TON-type SiO2 with 3 S bridges by our DFT code (rVV10) => index of refraction (n) 1.540, ε_s 4.09, theoretical density 2.02 g/cm³
Sc2Pt2Hg (P4mm) by DFT (r2SCAN) => cell volume per atom 18.9 Å3/atom
caesium hexachlorogermanate (Cs2GeCl6) (#225) by vdW-DF-cx => theoretical density 3.46 g/cm³, decomposition energy (negative if stable) -69 meV atom⁻¹; vs lab value: density 3.45 g/cm³ ((NH4)2PtCl6 type, single crystal)
fourfold F beside Ge and Sr in ZrO2 at Δμ(O) = −1.2 eV by hybrid DFT (HSE06) (remark: Fermi level 2 eV below the conduction edge) => formation energy E_f 0.959 eV
RhB (Cmcm), (131) surface by DFT (r2SCAN) => work function Φ 4.80 eV
YPd2Al3 (#191) by DFT (r2SCAN) => theoretical density 6.07 g/cm³, decomposition energy (negative if stable) -35 meV atom⁻¹, atomisation energy per atom 4.75 eV atom⁻¹, DOS at the Fermi level 0.37 per eV per atom
BaIrSi3 (I4mm) by DFT (PBE) => magnetization M 0.00 μB/atom
MgInAlO4 (#74) by r2SCAN+rVV10 => magnetization M 0.00 μB/atom
WSiO5 (P321) by r2SCAN+rVV10 => ΔE_f -2.58 eV atom⁻¹
GeO2 doped to 10^18 cm⁻³ with aluminum, grown at 700 °C in 10^0 bar of hydrogen with the anion chemical potential a fraction 1 of the way from the anion-poor to the anion-rich limit, and subsequently annealed at 700 °C by VASP (PBEsol) (remark: hydrogen from H2 or its compound with the anion, whichever gives it the lower chemical potential) => acceptor depth 0.112 eV
Li2BaCaH6 (#146) by DFT (r2SCAN) => magnetization M 0.00 μB/atom
lutetium oxysulphate (Lu2O2(SO4)) (#121) by DFT (PBE) => cell volume per atom 12.4 Å3/atom
Tb3Cu4Sn4(011) (#71) by RPBE => C adsorption energy (RPBE) 3.23 eV
CsBe2AlS4 (#46) by hybrid DFT (HSE06) => theoretical band gap 4.54 eV
CeNiGe (#62) by DFT (r2SCAN) => ΔE_f -0.75 eV atom⁻¹
defect chalcopyrite mercury gallium sulfide by DFT (r2SCAN) => ε_∞ (r2SCAN) 6.13
BaPbHf2O6 (R3) by hybrid DFT (HSE06) => theoretical band gap 4.94 eV
Co3P4(101) (#12) by RPBE => C adsorption energy (RPBE) 2.38 eV, DFT-RPBE CH3 adsorption energy 0.13 eV, difference in adsorption energy (C minus CH3) calculated with the RPBE functional 2.25 eV
sodium beryllate (Na2BeO2) (#14) by DFT (r2SCAN) => cell volume per atom 11.6 Å3/atom; vs lab value: Na2BeO2 (P21): volume 11.89 Å³/atom (diffraction)
Li3Sr3Zn2P2 (#160) by DFT (r2SCAN) => ΔE_f -0.73 eV atom⁻¹
Ba2La2Ac2Rh11 (#164) by DFT (PBE) => theoretical density 9.79 g/cm³, decomposition energy (negative if stable) 30 meV atom⁻¹, atomisation energy per atom 5.30 eV atom⁻¹, DOS at the Fermi level 0.64 per eV per atom
ThCr2Si2-type SmIr2Si2 by DFT (r2SCAN) (remark: 4f moments left out) => magnetization M 0.00 μB/atom
F on a 3-fold site in a 2.1 nm HfO2 film over a 1.45 nm SiO2 interfacial layer with a +0.25 V dipole layer by VASP (PBEsol, Makov-Payne) => E_binding 0.000 eV, log10 of the threshold voltage shift in mV -0.657, log₁₀[J_g/(A/cm²)] -4.03, log10 of the burst (telegraph) noise in µV 1.92
crystal of Cu2O grown at anion share 0.65 and a temperature of 600 °C, with nitrogen doping of 10^19.6 per cm³ by VASP (PBEsol with hybrid band edges) => log10 of the p-type carrier density in 1/cm³ 10.99, acceptor depth 0.512 eV, decimal logarithm of the compensation charge density in cm⁻³ 19.16